Calculated properties

DFT (r2SCAN) gives B2 TiRu a formation energy from the elements of -0.85 eV/atom. When it is measured, the formation enthalpy is -154 kJ/mol (calorimetry).

hybrid DFT (HSE06) gives ordered Cd0.8Hg0.2S0.6Te0.4 [Cm] a calculated direct gap E_g,dir of 0.965 eV.

hybrid DFT (HSE06) gives substitutional Ag on the Rh site (next to 8 Pt and 4 Rh) in Rh3Pt4Pd [C2/m] (on 1 of 12 sublattice sites) a DOS within ~0.4 eV of E_F of 1.078 states/eV per atom.

DFT (r2SCAN) gives Ag2Co6CuIrAl6 [I4mm] a volume of 13.3 Å^3/atom.

optB88-vdW predicts that the (010) surface plane of Sr2ZnGeN [P21/m] (thickness t = 7.5 Å) has a DOS within ~0.2 eV of E_F of 0.730 states/eV per atom.

MS0 predicts that an ultrathin sheet of Ge2Te3 [P-31m] (4-layer-thick film) has a work function of 5.06 eV.

DFT-PBEsol gives the (101) surface plane of Ag3Cu2 [P4/mmm] (thickness t = 11.1 Å) a γ_surf of 1.39 J/m^2.

DFT-PBEsol gives the (100) surface of Hf3In4 [P4/mbm] (15.2 Å film) a work function of 3.90 eV.

DFT-PBEsol predicts that Ag2GaS3 [Cc] has a compression modulus of 71 GPa.

MS-B86bl gives a neutral Ag vacancy in Mg3Pd2Ag3 [P-62m] (simulation box of 24 atoms) a DOS within ~0.4 eV of E_F of 0.318 states/eV per atom.

r²SCAN+SOC predicts that a neutral Ag vacancy in La2AgSi [P21/m] (32-atom supercell, referenced to the pure elements) (remark: doubtful: it includes the strain energy of another functional's geometry) has a ΔE_f of 0.82 eV.

DFT (r2SCAN) gives the (101) surface of AgCuGa4 [P4/mmm] (6.8 Å film) a DOS within ~0.2 eV of E_F of 0.422 states/eV per atom.